Ga3PSb2 (P3m1) was studied in PBE, where its density of states within about 0.2 eV of the Fermi level equals 0.051 states/eV per atom.
Within PBEsol, GaPO4 (C2221) is found to have a volume of 14.3 Å³/atom. In the lab, it shows a volume of 13.89 Å³/atom (diffraction).
Within GFN1-xTB (tight binding), ordered Sn0.375Ge0.625 (Cm) is found to have a volume of 26.2 Å³/atom.
Ge3C5 (P-43m) was studied in PBE, where its elastic constant C44 equals 202.5 GPa, its Poisson's ratio (Hill average) equals 0.178, its Vickers hardness (empirical estimate) equals 25.64 GPa, its longitudinal speed of sound in a polycrystal equals 8.891 km/s, its transverse speed of sound in a polycrystal equals 5.564 km/s and its elastic Debye temperature equals 832.7 K.
Y2Al2GeSi (C2/m) was studied in PBE, where its density of states within about 0.4 eV of the Fermi level equals 0.315 states/eV per atom.
Li2Ag3In3 (Cm) (under biaxial strain of +3% in the (001) plane, other dimensions fixed) was studied in PBE+D3(BJ) (remark: doubtful: the k-mesh, or the interpolation on it, may be too coarse), where its density of states within about 0.2 eV of the Fermi level equals 0.306 states/eV per atom.
Within PET-MAD-S 1.6 (machine-learned potential), CdGeAs2 (cadmium germanium arsenide) (Aem2) (biaxially strained by +1.6% in the (100) plane) is found to have a volume of 26.0 Å³/atom.
Within Stillinger-Weber (force field), Hg4CdSeTe4 (I-4) is found to have a lowest optical phonon at the zone centre (negative if imaginary) of 52.52 cm⁻¹.
MgZn5O6 (Cm) was studied in PBE, where its mean electron effective mass equals 0.19 m_e.
Within PBEsol, ordered Mo0.5W0.5Sb (P-3m1) is found to have a largest spin moment on one atom of 0.002 μB.
ScVIr6B (F-43m) was studied in PBE, where its density of states within about 0.2 eV of the Fermi level equals 0.549 states/eV per atom, its spin polarisation near the Fermi level equals 31.10 % and its largest spin moment on one atom equals 0.594 μB.
Within r2SCAN, CoSn (Pm-3m) is found to have a density of states within about 0.2 eV of the Fermi level of 0.298 states/eV per atom, a mean Fermi velocity of 6.426 10⁵ m/s, a spin polarisation near the Fermi level of 40.53 %, a shear modulus (Hill average) of 15.54 GPa, a Young's modulus (Hill average) of 44.91 GPa and an elastic constant C11 of 211.4 GPa.
Ag3AuCu2Sn2 (Amm2) was studied in PBEsol, where its volume equals 16.9 Å³/atom.
FeCoP (Amm2) was studied in MACE-MPA-0 (machine-learned potential), where its formation energy equals -0.51 eV/atom.
rock-salt CrN (Fm-3m) was studied in PBEsol (remark: not the ground state), where its volume equals 8.4 Å³/atom. Experimentally, it has a volume of 8.92 Å³/atom (diffraction).
SnSiO4 (I41md) (on the lattice of GeSiO4) was studied in PBEsol, where its mean distance to the nearest neighbour equals 1.737 Å and its mean distance from the Sn site to its 6 nearest neighbours equals 1.939 Å.
Ta3VS10 (P4mm) (at 3 GPa) was studied in PBE (remark: doubtful), where its largest spin moment on one atom equals 0.380 μB.
ordered Hf0.5Ti0.5Si (R-3m) was studied in TPSS (remark: doubtful: it includes the strain energy of another functional's geometry), where its formation energy equals -0.50 eV/atom.
Within HSE06@PBE, HfSi5N8 (Pm) (biaxially strained by +2.4% in the (001) plane) is found to have a theoretical smallest direct gap of 4.521 eV.
Within CHGNet 0.3.0+D3(BJ) (machine-learned potential), Zn2SSe (P-4m2) (+1% biaxial strain in the (001) plane) is found to have an energy relative to the unstrained cell of 0.406 meV/atom and a mean in-plane stress, positive in tension of 0.386 GPa.
Within rev-vdW-DF2, Ge2ZnO3 (P4mm) (constrained to the Sn2ZnO3 lattice) is found to have a mean electron effective mass of 0.72 m_e.
PbNdZnTaO6 (F-43m) (at 20 GPa) was studied in B3LYP, where its net magnetic moment equals 0.30 μB/atom.
Within PBE, ordered Hf0.375Ti0.625N (Pmmm) is found to have a longest distance from Hf to its first shell of neighbours of 2.225 Å.
Within HSE06@PBE, Bi2O3 (P-3m1) is found to have a theoretical band gap of 2.06 eV. In the lab, Bi2O3 (α, monoclinic, P21/c) shows a band gap of 2.85 eV.
hexagonal Pd2Ge (P-62m) (biaxially strained by +3% in the (0001) plane) was studied in PBEsol, where its volume equals 14.7 Å³/atom.
RuCoSi4 (R-3m) was studied in r2SCAN, where its formation energy equals -0.34 eV/atom.
ordered Ge0.5Si0.5C (P-6m2) (at 8 GPa) was studied in PBEsol+D3(BJ), where its theoretical band gap equals 0.00 eV.
Within PBE, spinel zinc thiochromite (Fd-3m) ([001] axis strained uniaxially by -1%) is found to have a largest spin moment on one atom of 2.679 μB, an energy relative to the unstrained cell of 0.490 meV/atom and a uniaxial stress, positive in tension of -0.874 GPa.
Within MACE-MPA-0 (machine-learned potential), ordered In0.5Ga0.5AlO3 (Cm) ([100] axis strained uniaxially by -1%) is found to have a volume of 11.4 Å³/atom.
Within HSE06, ordered In0.75Ga0.25Se0.75S0.25 (P3m1) is found to have a theoretical smallest direct gap of 1.164 eV.
Within PBE, a 2D slab of InSbSTe2 (constrained to the BiSbSTe2 lattice) is found to have a theoretical smallest direct gap of 1.012 eV.
RuCo3Si8 (R-3m) (at 6 GPa) was studied in r2SCAN, where its theoretical band gap equals 0.00 eV.